{"formula": "VPtS2Te2", "sg": "P2/m", "xc": "rev-vdW-DF2", "net magnetic moment μ [Bohr magnetons per atom]": 0.2}
{"formula": "IrMn", "sg": "P4/mmm", "case": "+3.6% shear strain between [110] and [001]", "xc": "rVV10", "net magnetic moment μ [Bohr magnetons per atom]": 0.0}
{"formula": "tetragonal Cs₃SO₄F", "sg": "I4/mcm", "xc": "HSE06", "calculated smallest valence-to-conduction band gap at the same k-point [eV]": 6.835}
{"formula": "tetragonal In₂CaSb", "sg": "P4/mmm", "xc": "r²SCAN", "crystal density [g/cc]": 5.988}
{"formula": "rhombohedral GaNi₂PtSc₄", "sg": "R3̄m", "xc": "HSEsol", "electronic density of states near the Fermi level (within about 0.2 eV) [states/eV per atom]": 0.488, "Hill shear modulus [GPa]": 48.84, "VRH-averaged elastic modulus E [GPa]": 129.1, "elastic stiffness constant C11 [GPa]": 191.3, "elastic stiffness constant C12 [GPa]": 91.75, "elastic stiffness constant C13 [GPa]": 82.08}
{"formula": "Ag2GaSbSe4", "sg": "Cmme", "xc": "r²SCAN", "electronic density of states near the Fermi level (within about 0.4 eV) [states/eV per atom]": 0.241}
{"formula": "tetragonal Sn₂RuNiLa", "sg": "P4/nmm", "xc": "PET-OMat-S (machine-learned potential)", "B0 [GPa]": 98}
{"formula": "trigonal Mo₂WO₈", "sg": "P3̄m1", "xc": "HSE06", "electronic density of states near the Fermi level (within about 0.4 eV) [states/eV per atom]": 0.206}
{"formula": "tetragonal SnAg₂CaSe₄", "sg": "I4̄2m", "xc": "HSE06", "remark": "doubtful: it includes the strain energy of another functional's geometry", "formation energy per atom [eV per atom]": -0.8}
{"formula": "MgCu2-type Fe₂Zr", "xc": "GGA-PBEsol", "average volume per atom [Å3/atom]": 14, "experiment": "volume = 14.83 Å³/atom (diffraction)"}
{"formula": "Cs2NaYbI6", "sg": "Fm-3m", "xc": "DSH", "remark": "4f levels left out", "calculated bandgap [eV]": 5.6}
{"formula": "hexagonal RuMoSi", "sg": "P6̄m2", "xc": "GGA-PBEsol", "elastic stiffness constant C13 [GPa]": 105.5, "elastic stiffness constant C33 [GPa]": 505.6, "elastic stiffness constant C44 [GPa]": 83.39, "ν_VRH": 0.333, "vL (polycrystal) [km/s]": 6.678, "shear sound speed (polycrystalline) [km/s]": 3.341}